{"compound": "LiPd2AgH2", "space_group": "Cmmm", "method": "r2SCAN meta-GGA", "DOS at E_F [per eV per atom]": 0.15}
{"compound": "rhombohedral NaLiSr2Br6", "space_group": "R3", "method": "r2SCAN+rVV10", "average Bader volume per Na atom [Å³]": 9.3, "average Bader volume per Li atom [Å³]": 4.0, "average Bader volume per Sr atom [Å³]": 20.0, "average Bader volume per Br atom [Å³]": 42.3}
{"compound": "orthorhombic RhPdB", "space_group": "Fdd2", "method": "r2SCAN meta-GGA", "average QTAIM charge of Rh [e]": -0.12, "average QTAIM charge of Pd [e]": -0.02, "average QTAIM charge of B [e]": 0.15}
{"compound": "hexagonal Hf3MnAl3Ge2", "space_group": "P-62m", "method": "r2SCAN meta-GGA", "minimum manganese–aluminum bond distance d_min [Å]": 2.50, "minimum aluminum–germanium bond distance d_min [Å]": 2.60, "minimum hafnium–manganese bond distance d_min [Å]": 2.63}
{"compound": "monoclinic CeFe2GeO6", "space_group": "C2/m", "method": "HSE06 hybrid DFT", "maximum absolute site-projected moment within Fe spheres [μB]": 3.30}
{"compound": "orthorhombic LaBr3 (lanthanum bromide)", "space_group": "Cmcm", "lab value": "LaBr3 (P63/m): optical gap 5.4 eV (10 K, synchrotron luminescence excitation spectra)", "method": "r2SCAN+rVV10", "theoretical bandgap energy [eV]": 3.2}
{"compound": "monoclinic Pd2AgGa8", "space_group": "C2/m", "method": "r2SCAN meta-GGA", "ΔH_f [eV/atom]": -0.2}
{"compound": "Cs5AgBr4", "space_group": "I4/mmm", "method": "r2SCAN+SOC", "valence-band spin splitting Δ_v [meV]": 0.00, "spin-splitting coefficient α_VB [eV Å]": 0.00, "conduction-band spin splitting [meV]": 0.00, "conduction-band spin-splitting constant α [eV Å]": 0.00}
{"compound": "monoclinic Ag4SF2", "space_group": "P21/m", "method": "r2SCAN meta-GGA", "average Bader volume per Ag atom [Å³]": 18.9, "average Bader volume per S atom [Å³]": 21.0, "average Bader volume per F atom [Å³]": 12.6}
{"compound": "orthorhombic La3Sb2Se", "space_group": "Immm", "method": "r2SCAN+rVV10", "hyperbolic bandwidth [eV]": 0.00, "mean imaginary part of the interband dielectric function from 800 to 2500 nm": 0.99}
{"compound": "Ir3Ga", "space_group": "Imm2", "method": "r2SCAN meta-GGA", "ΔH_f [eV/atom]": -0.1}
{"compound": "Fe2N", "space_group": "P-1", "method": "r2SCAN meta-GGA", "elastic constant C45 [GPa]": -2.0, "elastic constant C46 [GPa]": 6.2, "elastic constant C56 [GPa]": 10.8}
{"compound": "tetragonal CoIrGaAl", "space_group": "P4mm", "method": "r2SCAN meta-GGA", "Co 3d orbital occupancy per atom": 8.0, "normalized first moment of the occupied Co 3d projected density of states about E_F [eV]": -1.92, "Ir 5d orbital occupancy per atom": 8.1, "normalized first moment of the occupied Ir 5d projected density of states about E_F [eV]": -3.54, "Ga 4s orbital occupancy per atom": 1.0, "normalized first moment of the occupied Ga 4s projected density of states about E_F [eV]": -8.22}
{"compound": "rhombohedral Sc2Zn16Ge", "space_group": "R3m", "method": "r2SCAN meta-GGA", "average QTAIM charge of Sc [e]": 1.52, "average QTAIM charge of Zn [e]": -0.15, "average QTAIM charge of Ge [e]": -0.58}
{"compound": "cubic Mg6ZrS8", "space_group": "Fm-3m", "method": "r2SCAN meta-GGA", "minimum zirconium–sulfur bond distance d_min [Å]": 2.57, "minimum magnesium–sulfur bond distance d_min [Å]": 2.61}
{"compound": "Cs3TeO4F", "space_group": "P-43m", "method": "r2SCAN+rVV10", "B/G ratio": 2.69, "longitudinal wave velocity [km/s]": 3.02, "shear sound velocity [km/s]": 1.51, "average sound velocity [km/s]": 1.69, "θ_Debye [K]": 171, "theoretical minimum κ_L [W/(m K)]": 0.39}
{"compound": "La6SbAs2Te3", "space_group": "C2/m", "method": "r2SCAN+rVV10", "remark": "metallic, and in good metals electrons carry most of the heat", "B/G ratio": 1.82, "longitudinal wave velocity [km/s]": 4.15, "shear sound velocity [km/s]": 2.34, "average sound velocity [km/s]": 2.60, "θ_Debye [K]": 243, "theoretical minimum κ_L [W/(m K)]": 0.48}
{"compound": "monoclinic C5H5CoN2S2", "space_group": "P21/c", "lab value": "volume 12.05 Å³/atom (150 K, diffraction)", "method": "r2SCAN+rVV10", "average volume per atom [Å³ per atom]": 12}
{"compound": "orthorhombic Pb3Ho2Sn3S12", "space_group": "Pmc21", "system": "119Sn Mössbauer spectrum", "method": "r2SCAN meta-GGA", "average Mössbauer isomer shift (IS) referenced to CaSnO3 or SnO2 [mm/s]": 1.18}
{"compound": "tetragonal Cs3Na2I3Br2", "space_group": "I4/mmm", "method": "r2SCAN shifted to the HSE06 gap+SOC", "photon energy at which the direct absorption coefficient reaches 1 μm⁻¹ [eV]": 4.61, "theoretical blueshift of the absorption onset from the bandgap [eV]": 0.27, "photon energy at which the direct absorption coefficient reaches 10 μm⁻¹ [eV]": 5.46, "absorption coefficient at 589 nm from direct transitions [per μm]": 0.00, "limiting efficiency of a 0.5-micrometre-thick solar cell based on the direct absorption spectrum [%]": 0.0}
{"compound": "monoclinic Na2Cu2Se3", "space_group": "C2/m", "method": "r2SCAN meta-GGA", "ω_p [eV]": 1.99, "rms band velocity at the Fermi level [×10⁵ m/s]": 2.40, "ρ_0λ product [×10⁻¹⁶ Ω m²]": 31.3, "min. plasma freq. [eV]": 1.22, "highest plasma frequency ω_p in any direction [eV]": 2.83, "ρλ product along the best axis [×10⁻¹⁶ Ω m²]": 15.8}
{"compound": "orthorhombic BaLa2GeN4", "space_group": "Cmcm", "method": "r2SCAN shifted to the HSE06 gap", "theoretical blueshift of the absorption onset from the bandgap [eV]": 0.60, "photon energy at which the direct absorption coefficient reaches 10 μm⁻¹ [eV]": 2.81, "absorption coefficient at 589 nm from direct transitions [per μm]": 1.6, "limiting efficiency of a 0.5-micrometre-thick solar cell based on the direct absorption spectrum [%]": 14.3}
{"compound": "Y5Ru2In2", "space_group": "Cmce", "method": "r2SCAN meta-GGA", "ε″ (interband, 3 eV)": 15, "ε″ (interband, 5 eV)": 4.8}
{"compound": "monoclinic NbVO4", "space_group": "P21/c", "method": "r2SCAN+U shifted to the HSE06 gap", "long-wavelength index of refraction": 2.42, "high-frequency dielectric constant ε_∞": 5.86, "refractive index n (λ = 589 nm)": 2.69, "optical birefringence (λ → ∞)": 0.092, "refractive-index anisotropy at 589 nm": 0.169, "photon energy at which the direct absorption coefficient reaches 1 μm⁻¹ [eV]": 2.14}
{"compound": "rhombohedral Si5O(PO4)6 (silicon oxide phosphate)", "space_group": "R-3", "method": "r2SCAN meta-GGA", "DOS effective mass m_d* of the conduction band [m0]": 0.55, "CB effective density of states at 300 K [per cm³]": 1e+19, "ΔE to next CB [eV]": 1.44, "hole effective mass m_p* [m0]": 6.7, "hole DOS mass m_dh [m0]": 9.0, "N_v at 300 K [per cm³]": 6.8e+20}
{"compound": "orthorhombic Ag5Zn3", "space_group": "Cmmm", "method": "r2SCAN meta-GGA", "average QTAIM charge of Ag [e]": -0.18, "average QTAIM charge of Zn [e]": 0.30}
{"compound": "triclinic RbAg2ReCl8", "space_group": "P-1", "method": "r2SCAN+rVV10", "minimum rhenium–chlorine bond distance d_min [Å]": 2.33, "minimum silver–chlorine bond distance d_min [Å]": 2.50, "minimum rubidium–chlorine bond distance d_min [Å]": 3.25}
{"compound": "orthorhombic Sc6Fe", "space_group": "Pnma", "method": "r2SCAN meta-GGA", "ΔH_f [eV/atom]": 0.1}
{"compound": "NaAg2SnF8", "space_group": "P2/m", "method": "r2SCAN+rVV10", "DOS effective mass m_d* of the conduction band [m0]": 22, "CB effective density of states at 300 K [per cm³]": 2.7e+21, "E(next same-spin CB) − E(lowest CB) [eV]": 1.85, "hole effective mass m_p* [m0]": 36, "hole DOS mass m_dh [m0]": 21, "N_v at 300 K [per cm³]": 2.5e+21}
{"compound": "monoclinic Ba4Pd2Ag5", "space_group": "P2/m", "method": "r2SCAN meta-GGA", "average volume per atom [Å³ per atom]": 30}
{"compound": "LiHgInF6", "space_group": "P42nm", "method": "HSE06 hybrid DFT", "theoretical direct gap E_g^dir [eV]": 4.82, "theoretical band gap including spin-orbit coupling [eV]": 4.24, "theoretical minimum vertical band gap in the presence of SOC [eV]": 4.64}
{"compound": "monoclinic V4Cr2Si3C3", "space_group": "C2/c", "method": "r2SCAN meta-GGA", "ω_p [eV]": 2.58, "rms band velocity at the Fermi level [×10⁵ m/s]": 2.25, "ρ_0λ product [×10⁻¹⁶ Ω m²]": 18.0, "min. plasma freq. [eV]": 2.16, "highest plasma frequency ω_p in any direction [eV]": 2.77, "ρλ product along the best axis [×10⁻¹⁶ Ω m²]": 16.0}